At the GGA-PBEsol level, Cd3MnTe4 (Pmm2) shows a mean atomic volume of 32.9 Å3/atom.

According to GGA-PBEsol, AsCa2Cl (P3m1, no. 156) (+1.5% equibiaxial strain in (0001)) has a mean atomic volume of 29.7 Å3/atom.

According to PBE+D3(BJ), the magnesium tin zinc oxide MgSn3Zn2O6 (Pm, no. 6) has a mean atomic volume of 15.7 Å3/atom.

According to GGA-PBE, the niobium arsenide NbAs2 (I4/mmm, no. 139) has a mean atomic volume of 17.1 Å3/atom. When NbAs2 (C2/m) is measured, the volume is 18.01 Å³/atom (295 K, diffraction).

According to WC, the calcium cobalt selenide CaCo2Se4 (Fd-3m, no. 227) has a mean atomic volume of 20.9 Å3/atom.

At the GGA-PBEsol level, the niobium hafnium nitride Nb2HfN3 (C2/m, no. 12) shows a mean atomic volume of 10.8 Å3/atom.

According to PET-OMAD-S (machine-learned potential), the tungsten hafnium silicide W4Hf3Si5 (Cm, no. 8) (+0.75% equibiaxial strain in (001)) has a mean atomic volume of 16.5 Å3/atom.

At the GGA-PBE level, GeTiN2 (R-3m) (at 15 GPa) shows a mean atomic volume of 10.3 Å3/atom.

According to GGA-PBEsol, the titanium tungsten oxide TiWO5 (Amm2, no. 38) has a mean atomic volume of 12.9 Å3/atom.

According to SevenNet-l3i5 (machine-learned potential), the molybdenum niobium selenide MoNbSe4 (Cmmm, no. 65) has a mean atomic volume of 23.0 Å3/atom.

According to GGA-PBEsol, Ge2NbReSi2 (Cm, no. 8) has a mean atomic volume of 14.4 Å3/atom.

According to r2SCAN meta-GGA, the sodium copper palladium fluoride Na4CuPdF8 (P-1, no. 2) (+1.2% equibiaxial strain in (001)) has a mean atomic volume of 12.7 Å3/atom.

At the GGA-PBEsol level, Br3Sb (P6_3, no. 173) shows a mean atomic volume of 34.0 Å3/atom. Measurements on Br3Sb (P212121) find a volume of 34.39 Å³/atom (diffraction).

At the DFT-LDA level, the lithium chloride LiCl (Fm-3m, no. 225) (under 3 GPa pressure) shows a mean atomic volume of 14.5 Å3/atom. When LiCl (Fm-3m) at ambient pressure is measured, the volume is 17.00 Å³/atom (diffraction).

At the GFN1-xTB (tight binding) level, zinc-blende Si0.5Ge0.5 (F-43m, no. 216) shows a mean atomic volume of 23.1 Å3/atom.

At the GGA-PBE level, Co2RuPtCu4 intermetallic (P4mm, no. 99) shows a mean atomic volume of 12.5 Å3/atom.

At the GFN1-xTB (tight binding) level, ordered GaAs0.8Sb0.2 (R3m, no. 160) (uniaxial strain ε = +1.2% along [0001]) shows a mean atomic volume of 25.2 Å3/atom.

According to GGA-PBE, Ti2Nb3N5 (R-3m) (-1% biaxial strain in the (11-20) plane) has a mean atomic volume of 10.2 Å3/atom.

According to GGA-PBE, GeO5W (Pmma, no. 51) (uniaxial strain ε = +1.5% along [100]) has a mean atomic volume of 11.2 Å3/atom.

At the MACE-MPA-0 (machine-learned potential) level, ordered Cd0.5Zn0.5S (P-4m2, no. 115) shows a mean atomic volume of 23.0 Å3/atom.

At the PET-OMat-S (machine-learned potential) level, NiAs-type NiTe (P63/mmc) shows a mean atomic volume of 18.4 Å3/atom. In the lab, it shows a volume of 18.15 Å³/atom (diffraction).

According to GGA-PBEsol, ordered In0.6Ga0.4P0.6As0.4 (R3m, no. 160) (under 2 GPa pressure) has a mean atomic volume of 23.6 Å3/atom.

According to PET-MAD-S 1.6 (machine-learned potential), ordered Cd0.5Zn0.5O (P3m1, no. 156) has a mean atomic volume of 13.9 Å3/atom.

According to rVV10, Ge2PbSi (P-4m2, no. 115) has a mean atomic volume of 27.7 Å3/atom.

At the GGA-PBE level, N2OSi2 (Cmc2_1, no. 36) (+3% equibiaxial strain in (010)) shows a mean atomic volume of 12.7 Å3/atom. In the lab, unstrained N2OSi2 (Cmc21) shows a volume of 11.82 Å³/atom (diffraction).

According to MACE-MPA-0 (machine-learned potential), CsCl-type MgY has a mean atomic volume of 27.6 Å3/atom. As measured, it has a volume of 27.37 Å³/atom (diffraction).

According to PET-OMat-S (machine-learned potential), Mn2Co intermetallic (Fmmm, no. 69) has a mean atomic volume of 11.3 Å3/atom.

According to PBE+D3(BJ), the tungsten molybdenum rhenium sulfide WMo2ReS8 (Pmm2, no. 25) (uniaxial strain ε = +0.75% along [001]) has a mean atomic volume of 17.3 Å3/atom.

At the GGA-PBE level, YGa2N3 (P3m1) shows a mean atomic volume of 13.9 Å3/atom.

According to Vashishta (force field), α-quartz SiO2 (P3121) (-2% biaxial strain in the (0001) plane) has a mean atomic volume of 12.2 Å3/atom. Measurements on unstrained SiO2 (P3121) find a volume of 12.58 Å³/atom (diffraction).

At the MACE-MPA-0+D3(BJ) (machine-learned potential) level, ordered SnGe1.5Si0.5N4 (C2, no. 5) (+3.6% equibiaxial strain in (001)) shows a mean atomic volume of 12.9 Å3/atom.

At the rev-vdW-DF2 level, ordered Sn0.5Ge0.5Se (Pmn2_1, no. 31) shows a mean atomic volume of 25.3 Å3/atom.